* Hf2TaSe4Te2 [P3m1], +1% uniaxial strain along [1-100], other dimensions held: rVV10 (remark: without LO-TO splitting) highest-frequency Γ mode without LO–TO splitting 215 1/cm
* ZrMoTe₄ [Pmmn, orthorhombic]: BEEF-vdW volume per atom 29 Å3/atom
* zinc-blende BAs, uniaxial [001] strain of +1%: WC volume per atom 14 Å3/atom; vs experimental value: unstrained BAs (F-43m): volume = 13.63 Å³/atom (diffraction)
* HfNbSi2As2 [P4mm]: PET-OMat-S (machine-learned potential) ΔE_f -0.6 eV atom⁻¹
* Mg₂YPd₂ [I4/mmm, tetragonal]: PET-OMat-S (machine-learned potential) ΔE_f -0.6 eV atom⁻¹
* GaAl4Sb5 [I-4]: MACE-MPA-0 (machine-learned potential) ΔE_f -0.2 eV atom⁻¹
* Cu2Pt [Fd-3m]: r2SCAN ΔE_f -0.1 eV atom⁻¹
* GeO₂ [C222₁, orthorhombic]: HSE06+BSE binding energy E_bind of the lowest momentum-direct exciton 1.192 eV, refractive index at 589 nm including excitonic effects 1.720; vs experimental value: GeO2 (amorphous): refractive index = 1.607 (at 589 nm)
* NiIn₂ [Fm3̄m, cubic]: r2SCAN electron-phonon coupling strength λ 0.268, electron mean free path at 300 K 18.01 nm
* Ga₂Te₅ [I4/m, tetragonal], (001) in-plane biaxial strain of -1.2%: PBEsol volume per atom 29 Å3/atom
* HfTiSi2S8 [I-4m2]: PBEsol lowest optical-branch frequency at the BZ center (negative for an imaginary mode) -56.08 1/cm
* MgCd₂SSe₂ [P3m1, trigonal]: LDA (remark: doubtful: the gap is so narrow that the bands may be crossed or inverted) theoretical bandgap energy 0.1 eV